DFT results

KCu<sub>3</sub>S<sub>2</sub>(100) surface (C2/m), thickness t = 19.8 Å / LAK / EA 2.79 eV
HfTiSi<sub>4</sub> (Amm2), neutral titanium on the silicon site (site 3 of 4), 30-atom simulation cell / GGA-PBEsol / avg. 1NN radial relaxation around the defect (+ outward, − inward) 0.044 Å / largest host-atom relaxation distance 0.099 Å
Ga<sub>2</sub>Al<sub>3</sub>As<sub>4</sub>Sb (R3m) / GGA-PBEsol / lowest ω<sub>opt</sub>(Γ) (< 0 if imaginary) 39.43 cm⁻¹
BaSrTi2O6 (Amm2), In substituting for Ti, 1 in 6 / GGA-PBEsol (remark: doubtful) / net μ<sub>spin</sub> per cell 0.299 μ_B / maximum atom-resolved spin moment 0.028 μ_B
α-ThSi2-type LaSi<sub>2</sub> / PET-OMat-S (machine-learned potential) / atomic volume 21.7 Å³ per atom
SiGe<sub>5</sub>N<sub>8</sub> (Pm) / PET-OMat-S+D3(BJ) (machine-learned potential) / atomic volume 12.1 Å³ per atom
HfZr<sub>3</sub>CN<sub>3</sub> (Pmmm), titanium atom occupying a hafnium lattice site, sublattice concentration 1/4 / GGA-PBEsol / mean density of states in a window of roughly ±0.4 eV centred on E<sub>F</sub> 0.313 states/eV per atom
MgCu<sub>2</sub>O<sub>3</sub>(010) surface (Pmmn), thickness t = 9.5 Å / GGA-PBE / average nearest-neighbour interatomic distance 1.963 Å / film thickness (nucleus to nucleus) 7.685 Å / minimum distance between any two atoms 1.904 Å
Ru2Ni2SnGeSi2 (Pm) / GGA-PBEsol (remark: doubtful: it includes the strain energy of another functional's geometry) / E<sub>mix</sub> (ref. RuNiGeSi and RuNiSnSi, both Pm) 47.07 meV atom⁻¹
CaNi<sub>2</sub>Ge<sub>2</sub>(100) surface (I4/mmm), thickness t = 8.1 Å / GGA-PBE / workfunction 3.76 eV
SrPd<sub>2</sub>Ge<sub>2</sub> (I4/mmm) / GGA-PBEsol / lattice constant a 4.360 Å / c-axis lattice parameter 10.24 Å / ρ 7.604 g cm⁻³ / average nearest-neighbour interatomic distance 2.677 Å / minimum distance between any two atoms 2.507 Å; vs measured: a = 4.397, c = 10.065 Å (ThCr2Si2-type body-centered tetragonal, X-ray powder diffraction)
In2GaAsSb2 (Imm2), (100) surface, 8.9 Å film / HSE06+D3(BJ) / theoretical band gap 1.36 eV
FeS (P4/nmm), sheet, 1L / rev-vdW-DF2 / workfunction 5.04 eV
La<sub>3</sub>AgSiS<sub>7</sub> (P6<sub>3</sub>) / r²SCAN / theoretical largest gap near E<sub>F</sub> 2.253 eV / theoretical E<sub>gap</sub> (HOMO-LUMO) 2.253 eV
Al<sub>4</sub>GeO<sub>8</sub>(001) surface (C2/m), thickness t = 7.6 Å / MACE-MPA-0 (machine-learned potential) / surface energy 1.14 J/m^2
Na<sub>2</sub>MnN<sub>2</sub>(11-20) surface (P-3m1), thickness t = 8.9 Å / GGA-PBEsol / workfunction 2.04 eV
diamond cubic Si (Fd-3m), (110) surface, 5.8 Å film, hydrogen-capped / r²SCAN / E<sub>vac</sub> − E<sub>VBM</sub> 5.05 eV
InGa<sub>2</sub>AlP<sub>4</sub>(010) surface (Cm), thickness t = 5.9 Å / PET-OMat-S (machine-learned potential) / surface energy 0.67 J/m^2
Ge<sub>2</sub>CO<sub>2</sub> (I-4m2) / SCAN / m<sub>e</sub>* 0.29 m₀
LaNbO<sub>4</sub> (I4<sub>1</sub>/a) / PBE0@PBE / theoretical band gap 6.90 eV; vs measured: LaNbO4 (monoclinic fergusonite, C2/c): band gap 4.35 eV (powder, UV-vis diffuse reflectance)
Nb<sub>2</sub>W<sub>3</sub>Mo<sub>2</sub>(001) surface (C2/m), thickness t = 14.0 Å / GGA-PBE / mean density of states in a window of roughly ±0.2 eV centred on E<sub>F</sub> 0.714 states/eV per atom
Cd<sub>5</sub>HgS<sub>6</sub> (Pm) / MS2 / atomic volume 25.5 Å³ per atom
wolframite-type ZnWO<sub>4</sub>(001) surface, thickness t = 9.8 Å / HSE06@PBE / theoretical E<sub>g</sub>^dir 4.920 eV
2H-MoSe<sub>2</sub> (P6<sub>3</sub>/mmc), tungsten atom occupying a molybdenum lattice site, sublattice concentration 1/8 / HSE / theoretical largest gap near E<sub>F</sub> 1.375 eV / theoretical E<sub>gap</sub> (HOMO-LUMO) 1.375 eV; vs measured: MoSe2 (P63/mmc): band gap 1.1 eV (n-type)